Calculated properties

r2SCAN gives tetragonal Nb2Ga5 (space group P4/mbm, tetragonal) a mean Bader charge on niobium atoms of 0.73 e and a mean Bader charge on gallium atoms of -0.29 e.
r2SCAN predicts that orthorhombic Sr2NiZnGa2 (space group Ibam, orthorhombic) has a Sr 4d projected DOS at the Fermi level (states/eV per Sr atom) of 0.60, a Ni 3d projected DOS at the Fermi level (states/eV per Ni atom) of 0.81, a Zn 3d projected DOS at the Fermi level (states/eV per Zn atom) of 0.014, a Ga 4s projected DOS at the Fermi level (states/eV per Ga atom) of 0.030 and a Ga 4p projected DOS at the Fermi level (states/eV per Ga atom) of 0.66.
r2SCAN+rVV10 gives orthorhombic Rb2PdCrS4 (space group Fddd, orthorhombic) a mean atoms-in-molecules (AIM) basin volume for Rb of 26.8 Å3, a mean atoms-in-molecules (AIM) basin volume for Pd of 20.3 Å3, a mean atoms-in-molecules (AIM) basin volume for Cr of 9.7 Å3 and a mean atoms-in-molecules (AIM) basin volume for S of 30.5 Å3.
r2SCAN+rVV10 gives orthorhombic AuSbSe (space group Pmn2_1, orthorhombic) a mean atoms-in-molecules (AIM) basin volume for Au of 24.0 Å3, a mean atoms-in-molecules (AIM) basin volume for Sb of 25.7 Å3 and a mean atoms-in-molecules (AIM) basin volume for Se of 27.1 Å3.
r2SCAN gives Sc4Ir2Au (space group R-3m) a minimum Sc–Ir interatomic distance of 2.70 angstrom and a minimum Sc–Au interatomic distance of 2.86 angstrom.
r2SCAN gives LiCmW2O8 (space group P-1) a mean atomic volume of 12.8 Å³ per atom.
r2SCAN+rVV10 gives monoclinic C5H10N2O (space group Cc, monoclinic) a mean atomic volume of 8.6 Å³ per atom. In experiments on it, the volume is 9.34 Å³/atom (200 K, diffraction).
r2SCAN+SOC gives NaAg2GeF8 (space group P2/m) an Ag orbital magnetic moment (spin quantization axis along b) of 0.034 Bohr magnetons and an Ag orbital moment for magnetization along [102] of 0.041 Bohr magnetons.
r2SCAN+U gives rhombohedral Li2SrMnCl6 (space group R3, rhombohedral) an electron band mass of 18.00 m0.
r2SCAN+rVV10 shifted to the HSE06 gap predicts that triclinic C5H11IN2OS (space group P-1, triclinic) has a photon energy hν at the 1 per micron onset of direct absorption of 4.65 eV, a computed absorption threshold measured from the band-gap energy of 0.09 eV, a photon energy hν at the 10 per micron onset of direct absorption of 4.84 eV, a coefficient of direct absorption for 589 nm light of 0.00 per μm and a η_max of an ideal 0.5 μm thick solar cell (direct transitions only) of 0.0 %.
r2SCAN+rVV10 gives monoclinic Sb4O5F2 (space group P2_1/c, monoclinic) a bulk-to-shear modulus ratio of 1.73, a speed of longitudinal sound waves of 2.87 km/s, a transverse elastic wave velocity v_t of 1.64 km/s, a mean sound velocity v_m of 1.82 km/s, a Debye characteristic temperature of 209 K and a theoretical minimum κ_L of 0.51 W m⁻¹ K⁻¹.
r2SCAN predicts that monoclinic BiWSbO6 (space group C2, monoclinic) has a mean atomic volume of 14.1 Å³ per atom.
r2SCAN gives tetragonal RaPb3F8 (space group I4/mmm, tetragonal) a mean atoms-in-molecules (AIM) basin volume for Ra of 27.2 Å3, a mean atoms-in-molecules (AIM) basin volume for Pb of 21.3 Å3 and a mean atoms-in-molecules (AIM) basin volume for F of 15.5 Å3.
r2SCAN predicts that Y2Pt4AgGe3 (space group P-4m2) has a Ge 4s PDOS per atom integrated over occupied states of 1.4, a normalized first moment of the occupied Ge 4s projected density of states about E_F of -9.48 eV, a Ge 4p PDOS per atom integrated over occupied states of 3.0 and a normalized first moment of the occupied Ge 4p projected density of states about E_F of -4.11 eV.
r2SCAN gives trigonal Ti6O2N (space group P-31m, trigonal) an electric field gradient V_zz at Ti of -3.09 ×10²¹ V/m², an asymmetry parameter η of the Ti EFG tensor of 0.00, an absolute value of the nuclear quadrupole coupling constant of titanium of 18.5 MHz, a highest Ti NQR frequency of 3.96 MHz, an electric field gradient V_zz at O of -0.59 ×10²¹ V/m² and an asymmetry parameter η of the O EFG tensor of 0.00.
r2SCAN gives monoclinic KTl2PuF6 (space group C2/m, monoclinic) an n-type DOS effective mass of 0.39 m0, an effective density of states in the conduction band at 300 K of 6.2e+18 cm^-3, an energy of the next same-spin conduction band above the lowest conduction band of 0.71 eV, an absolute energy difference between the majority- and minority-spin conduction band edges of 0.07 eV, a density of states effective mass of holes of 13 m0 and a N_V (300 K) of 1.2e+21 cm^-3.
r2SCAN+U predicts that monoclinic Na6Ni3MnSb2O12 (space group P2, monoclinic) has a magnetic moment per atom of 0.12 μB/atom.
r2SCAN gives tetragonal Mg2Ni5GeB2 (space group P4/mbm, tetragonal) a hyperbolic bandwidth of 0.00 eV and an interband ε_2 averaged over 800–2500 nm of 35.
HSE06 gives rhombohedral FrRu2O8 (space group R-3m, rhombohedral) a computed band gap of 0.00 eV.
r2SCAN gives trigonal Ba3Sn8Bi (space group P3m1, trigonal) a density of states at the Fermi level with spin-orbit coupling of 0.56 per eV per atom.
r2SCAN gives trigonal ZnS (space group P3m1, trigonal) an electron eff. mass (ab plane) of 0.21 m0 and an electron effective mass along c of 0.20 m0. Measurements on ZnS (wurtzite, P63mc) find an electron mass of 0.28 m_e (in the basal plane) and an electron mass of 0.28 m_e (along c).
r2SCAN+U gives Sr2YFe2GaO7 (space group Cc) a maximum local spin magnetic moment μ_spin within a sphere of 3.28 Bohr magnetons and an E(best non-AM order) − E(best AM order) of -1.1 meV per magnetic atom.
r2SCAN+U gives monoclinic Sr2Ni3F10 (space group C2/m, monoclinic) a bulk-to-shear modulus ratio of 2.74, a speed of longitudinal sound waves of 5.10 km/s, a transverse elastic wave velocity v_t of 2.53 km/s, a mean sound velocity v_m of 2.84 km/s, a Debye characteristic temperature of 365 K and a theoretical minimum κ_L of 1.1 W m⁻¹ K⁻¹.
r2SCAN+rVV10 predicts that orthorhombic FrAmI3 (space group Cmcm, orthorhombic) has a N_V (300 K) of 3e+20 cm^-3, a ΔE to next VB (same spin) of 0.00 eV and an energy separation between the spin-up and spin-down valence-band maxima of 2.74 eV.